First-principles data

NbLi₇ [Fm3̄m] was studied in PET-OMat-S (machine-learned potential), where its lowest optical phonon at the zone centre (negative if imaginary) equals 104.2 cm⁻¹.
Within HSE06+D3, monoclinic ferrocene (C₁₀H₁₀Fe) is found to have a shortest distance from Fe to its first shell of neighbours of 2.042 Å and a longest distance from Fe to its first shell of neighbours of 2.048 Å.
Within PBEsol, Ni2AlB2 [Cmmm] is found to have an elastic Debye temperature of 619.6 K.
LaNiAl [C2/m] (+3.38% shear strain between [010] and [100]) was studied in SOGGA, where its density of states within about 0.2 eV of the Fermi level equals 0.519 states/eV per atom.
Within r2SCAN+rVV10, Sr₂VInAl₂S₈ [P4̄2m] is found to have a net magnetic moment of 0.14 μB per atom.
CaZrN2O8 [P-3] was studied in PBEsol, where its shear modulus (Hill average) equals 28.63 GPa, its Young's modulus (Hill average) equals 73.93 GPa, its elastic constant C11 equals 93.08 GPa, its elastic constant C12 equals 29.16 GPa and its elastic constant C13 equals 45.55 GPa.
Ag₁₀AlCd [C2/m] (-2.25% biaxial strain in the (010) plane) was studied in r2SCAN, where its density of states within about 0.4 eV of the Fermi level equals 0.264 states/eV per atom and its mean in-plane stress, positive in tension equals -3.239 GPa.
K3BrI2 [Imm2] was studied in PBEsol, where its volume equals 56.4 Å³ per atom.
Within MEAM (force field), Mn₃Co₄ [I4mm] is found to have a volume of 11.4 Å³ per atom.
CoRh₄ [I4/m] was studied in r2SCAN, where its volume equals 13.3 Å³ per atom.
Within r2SCAN, Ti₂NbWC₃ [Cm] (+2.4% biaxial strain in the (001) plane) (remark: doubtful: the average over energy may be far from the value at the Fermi level itself, and can even change the other way) is found to have a density of states within about 0.2 eV of the Fermi level of 0.387 states/eV per atom.
Ge₂H₆O₂S [Cmcm] was studied in PBEsol+D3(BJ), where its theoretical band gap equals 2.98 eV.
InB₂N₃ [P6₃/m] was studied in rVV10, where its hole mass (harmonic mean over directions) equals 1.768 m_e, its elastic constant C11 equals 572.2 GPa, its elastic constant C12 equals 238.7 GPa, its elastic constant C13 equals 3.30 GPa and its elastic constant C33 equals 40.19 GPa.
MnPd₂ [Cmcm] was studied in MACE-MPA-0 (machine-learned potential) (remark: not the ground state; without LO-TO splitting), where its highest zone-center phonon frequency equals 210 cm⁻¹.
Within r2SCAN, Ta₂W₂Co [I4/mmm] (on the lattice of Ta2W2Ru) is found to have a theoretical band gap of 0.00 eV.
Hf₃ZrO₈ [Amm2] (+1% biaxial strain in the (001) plane) was studied in PET-MAD-S 1.6 (machine-learned potential), where its energy relative to the unstrained cell equals 4.096 meV/atom and its mean in-plane stress, positive in tension equals 5.802 GPa.
C₆H₄F₄Br₂P₂ [P1̄] (at 1.5 GPa) was studied in LDA, where its volume equals 12.8 Å³ per atom.
Within MACE-MPA-0 (machine-learned potential), Ag₃PO₄ [P4̄3m] is found to have a formation energy of -1.18 eV per atom. Measurements on Ag3PO4 (P-43n) find a formation enthalpy of -1005 kJ/mol (298 K).
Within HSE06, Si₅C₃ [P4̄m2] (at 6 GPa) (remark: doubtful) is found to have a density of states within about 0.2 eV of the Fermi level of 0.160 states/eV per atom.
Ti₂Rh [I4/mmm] (+3% uniaxial strain along [001]) was studied in SevenNet-l3i5 (machine-learned potential), where its energy relative to the unstrained cell equals 2.701 meV/atom and its uniaxial stress, positive in tension equals 1.850 GPa.
Li₂ZnSi [F4̄3m] was studied in HSE06, where its theoretical band gap equals 0.54 eV.
Co₃Cu₃Al₂ [Amm2] (+1.5% biaxial strain in the (001) plane) was studied in WC, where its net magnetic moment equals 0.29 μB per atom.
Bi₂WO₆ [Aea2] was studied in r2SCAN, where its lattice constant a equals 5.492 Å, its lattice constant b equals 16.61 Å, its lattice constant c equals 5.509 Å, its density equals 9.222 g/cm³ and its mean distance to the nearest neighbour equals 1.991 Å. Experimentally, Bi2WO6 (Aea2) has a = 5.461 Å (nanostructure, powder XRD, on the paper's own axes). Experimentally, Bi2WO6 (Pca21) has a density of 9.5 g/cm³.
Within PET-OMat-S (machine-learned potential), Sr₃CuRuO₆ [C2/c] is found to have a volume of 14.1 Å³ per atom.